Calculated properties

compound	symmetry	system	functional	remark	electron affinity [eV]	experiment
Pb4TeSSe2	I4/mmm, No. 139	(100) face, film thickness 12.3 Å	DFT (PBEsol)	-	3.68	-
1T-platinum diselenide	-	atomically thin sheet, 2-layer-thick film	DFT-LDA	-	4.94	-
LaSi2TaO8	I-4m2, No. 119	(100) face, film thickness 3.5 Å	DFT (PBE)	-	4.92	-
BiSbS3	-	atomically thin sheet	HSE06@PBE	doubtful	4.31	-
rutile stannic oxide	P42/mnm, No. 136	(110) face, film thickness 13.5 Å	DFT-LDA	-	6.95	SnO2 (P42/mnm): electron affinity 4.8 eV
β-gallium(III) oxide	C2/m, No. 12	(100) face, film thickness 12.1 Å	DFT (PBE)	-	4.99	electron affinity 4 eV (single crystal, (100) face, photoemission spectroscopy)
K4OI2	I4/mmm, No. 139	(100) face, film thickness 5.4 Å	DFT (PBE)	-	1.74	-
SnSi2	Imm2, No. 44	(010) face, H-terminated 12.4 Å slab	DFT (PBEsol)	-	3.91	-